Computed values

Crystal, Space group, expt., Theory, Remark, Compression modulus [GPa]
Pb2CGe, P3m1, -, PET-OMat-S (machine-learned potential), -, 46
rock-salt TlBr, -, TlBr (Pm-3m): bulk modulus 21.6 GPa, GGA-PBEsol, -, 21
ordered Cd0.5Zn0.5S, P3m1, -, PBEsol+D3, -, 77
HgCd2S2Se, P3m1, -, DFT-LDA, -, 61
FePd3, P4/mmm, "FePd3 (atomically ordered cubic (Cu3Au type), Pm-3m): bulk modulus 188 GPa (single crystal, high-pressure single-crystal neutron diffraction)", PET-OMat-S (machine-learned potential), not the ground state, 127
BP, P-6m2, "BP (zinc blende, F-43m): bulk modulus 173 GPa (elastic measurements)", GFN1-xTB (tight binding), -, 76
Ag2TiMoO6, P4/mmm, -, GGA-PBE, -, 178
MnSeO4, Cmcm, -, GGA-PBEsol, not the ground state, 60
ordered Ge0.9Si0.1, R3m, -, PET-MAD-S 1.6 (machine-learned potential), -, 64
PtPd2NiSi4, Pm, -, SevenNet-0 (machine-learned potential), -, 141
Sr6PbSnO2, P4/mmm, -, MACE-MPA-0+D3(BJ) (machine-learned potential), -, 49
Al3P2As, P3m1, -, GGA-PBE, -, 77
CaInAs, P3m1, -, GGA-PBE, -, 36
InScN2, P4/mmm, -, PET-MAD-S 1.6 (machine-learned potential), -, 196
IrCo2Si6, Immm, -, PET-OMat-S (machine-learned potential), -, 179
Cd3CS, Pmmm, -, MACE-MPA-0 (machine-learned potential), doubtful: it relaxed to a cell whose proportions differ from the given one's by over 8%, 56